{"formula": "YP7", "sg": "P21/c", "xc": "r2SCAN", "volume [Å³ per atom]": 19.2}
{"formula": "PtSrGeO6", "sg": "P-31c", "xc": "r2SCAN", "volume [Å³ per atom]": 13.5}
{"formula": "Sc-Co-Ni compound Sc5Co2Ni", "sg": "I4/mcm", "xc": "r2SCAN", "volume [Å³ per atom]": 18.2}
{"formula": "sodium chromium vanadium oxide Na4Cr3VO8", "sg": "R-3m", "xc": "r2SCAN+U", "volume [Å³ per atom]": 10.2}
{"formula": "potassium sodium actinium bromide K2NaAcBr6", "sg": "P2_1/c", "xc": "r2SCAN+rVV10", "volume [Å³ per atom]": 34.6}
{"formula": "copper cadmium plutonium oxide CuCdPu2O8", "sg": "Cmmm", "xc": "r2SCAN", "volume [Å³ per atom]": 12.9}
{"formula": "strontium tin nitride Sr12Sn4N3", "sg": "P4/mmm", "xc": "r2SCAN", "volume [Å³ per atom]": 30.6}
{"formula": "double perovskite AgTlCs2Br6", "xc": "r2SCAN+rVV10", "volume [Å³ per atom]": 33.7}
{"formula": "ZrHfCSe", "sg": "P6_3mc", "xc": "r2SCAN", "volume [Å³ per atom]": 16.2}
{"formula": "barium rhodium indium nitride Ba2RhInN", "sg": "P4/mmm", "xc": "r2SCAN+rVV10", "volume [Å³ per atom]": 26.4}
{"formula": "Ca-Cu compound CaCu3", "sg": "R-3m", "xc": "r2SCAN", "volume [Å³ per atom]": 15.8}
{"formula": "rubidium zinc hydride Rb2ZnH4", "sg": "Pnma", "xc": "r2SCAN", "volume [Å³ per atom]": 18.4}
{"formula": "magnesium iridium silicide MgIr6Si4", "sg": "P-6m2", "xc": "r2SCAN", "volume [Å³ per atom]": 14.4}
{"formula": "CsAg2CeBr6", "sg": "R3", "xc": "r2SCAN+U", "volume [Å³ per atom]": 33.8}
{"formula": "Cs5AgBr4", "sg": "I4/mmm", "xc": "r2SCAN+rVV10", "volume [Å³ per atom]": 47.8}
{"formula": "orthorhombic PrBO3", "xc": "r2SCAN", "volume [Å³ per atom]": 12.0}
{"formula": "nickel palladium fluoride Ni2PdF8", "sg": "C2/m", "xc": "r2SCAN+U", "volume [Å³ per atom]": 11.6}
{"formula": "Rb3La2AcSe6", "sg": "C2/m", "xc": "r2SCAN+rVV10", "volume [Å³ per atom]": 34.4}
{"formula": "potassium promethium plutonium telluride K2PmPuTe4", "sg": "P2/m", "xc": "r2SCAN+rVV10", "volume [Å³ per atom]": 36.5}
{"formula": "rubidium sodium silver oxide RbNa2AgO2", "sg": "Pnnm", "xc": "r2SCAN", "volume [Å³ per atom]": 18.9}
{"formula": "CaCuScSe3", "sg": "Cmcm", "xc": "r2SCAN", "volume [Å³ per atom]": 21.5}
{"formula": "calcium gallium germanide Ca3Ga2Ge2", "sg": "Immm", "xc": "r2SCAN", "volume [Å³ per atom]": 24.0}
{"formula": "PdC10N2H8Br2Cl2", "sg": "P-1", "xc": "r2SCAN+rVV10", "volume [Å³ per atom]": 13.6, "experiment": "volume 14.00 Å³/atom (150 K, diffraction)"}
{"formula": "Hf-Ga-Al compound Hf2Ga2Al", "sg": "C2/m", "xc": "r2SCAN", "volume [Å³ per atom]": 17.7}
{"formula": "lithium indium neptunium bromide LiIn2NpBr6", "sg": "P2_1/c", "xc": "r2SCAN+U", "volume [Å³ per atom]": 32.5}
{"formula": "La-In-Al compound La2InAl", "sg": "Imm2", "xc": "r2SCAN", "volume [Å³ per atom]": 28.7}
{"formula": "C3H12F3N", "sg": "Pnma", "xc": "r2SCAN+rVV10", "volume [Å³ per atom]": 7.8}
{"formula": "Ba-Ag-In compound BaAgIn3", "sg": "Cmcm", "xc": "r2SCAN", "volume [Å³ per atom]": 28.2}
{"formula": "C8H5N5", "sg": "P-1", "xc": "r2SCAN+rVV10", "volume [Å³ per atom]": 11.1, "experiment": "volume 11.91 Å³/atom (293 K, diffraction)"}
{"formula": "La-Rh-Pt compound LaRh2Pt", "sg": "R-3m", "xc": "r2SCAN", "volume [Å³ per atom]": 18.4}
{"formula": "strontium germanide SrGe", "sg": "Cmcm", "xc": "r2SCAN", "volume [Å³ per atom]": 28.9}
{"formula": "tantalum boride Ta3B4", "sg": "Immm", "xc": "r2SCAN", "volume [Å³ per atom]": 10.3, "experiment": "volume 10.30 Å³/atom (diffraction)"}